crystal & space group & case & functional & remark & result & experiment \\
\hline
cubic AgBaH$_{6}$Ir & F-43m & - & GGA-PBEsol & - & mean atomic volume 11.6 A^3/atom & - \\
monoclinic Nb$_{4}$O$_{32}$SnSr$_{23}$ & Cm & - & HSE06 & - & E$_{form}$ -2.72 eV atom⁻¹ & - \\
tetragonal GeO$_{4}$Zr & P-42$_{1}$m & - & HSE06 & - & calculated E$_{g}$ (direct) 4.32 eV; calculated band gap with SOC 4.31 eV & - \\
tetragonal NdTe$_{4}$Tl & P4/nbm & - & r²SCAN+rVV10 & - & mean atomic volume 34.0 A^3/atom & - \\
trigonal Cu$_{2}$Rh$_{3}$Sb & P-3m1 & - & r²SCAN+rVV10 & - & net spin moment 0.00 Bohr magnetons per atom & - \\
tetragonal O$_{6}$SnV$_{2}$ & P4$_{2}$/mnm & - & r²SCAN+rVV10 & - & G 119 GPa; Young modulus 308 GPa & - \\
tetragonal CuGe$_{2}$Hf & P4/nmm & - & HSE06 & - & calculated E$_{g}$ 0.00 eV & band gap 0 eV (a metal, no gap) \\
rhombohedral Mg$_{7}$Sr$_{2}$ & R-3m & - & r²SCAN & - & mean formation energy of a set of vacancies 0.98 eV & - \\
orthorhombic NdRhZn & Pnma & - & r²SCAN & - & E$_{form}$ -0.69 eV atom⁻¹ & - \\
Y3InN2 & P63/mmc & (10-10) surface & the study of a molecule's splitting in DFT (r²SCAN, on a path from the gas that only a learned potential relaxed) & on (10−10) & ΔE‡_diss from H$_{2}$(g) (r²SCAN) 0 eV & - \\
HoAu2Zn9 & I41/amd & (301) surface & r²SCAN & - & specific surface energy 1.25 J/m^2 & - \\
triclinic Bi$_{16}$O$_{40}$S$_{7}$Sn & P1 & - & HSE06 & - & calculated E$_{g}$ 3.74 eV & - \\